Calculated properties

Formula & Space group & System & measured & Method & Volume [Å³/atom] \\
\hline
Ti$_{2}$CuAl & Cmmm & +1.2% uniaxial strain along [100] & - & r²SCAN & 15 \\
Mn$_{2}$Co$_{4}$GeSb & R$\bar{3}$m & - & - & LDA & 12 \\
Hf$_{3}$SSe$_{5}$ & R3 & +0.5% biaxial strain in the (0001) plane & - & optB88-vdW & 25 \\
silicon(IV) oxide & P6$_{3}$22 & - & SiO2 (P3121): volume = 12.58 Å³/atom (diffraction) & PBEsol & 16 \\
Zn$_{4}$SSe$_{3}$ & P3m1 & - & - & AM05 & 22 \\
AuAg$_{8}$In$_{2}$Sb & Amm2 & -0.8% biaxial strain in the (001) plane & - & PBE & 19 \\
cubic perovskite potassium metaniobate & - & - & KNbO3 (P4mm): volume = 12.98 Å³/atom (diffraction) & PBEsol & 13 \\
germanium(II) sulfide & P6$_{3}$mc & - & GeS (Pnma): volume = 20.48 Å³/atom (diffraction) & rev-vdW-DF2 & 25 \\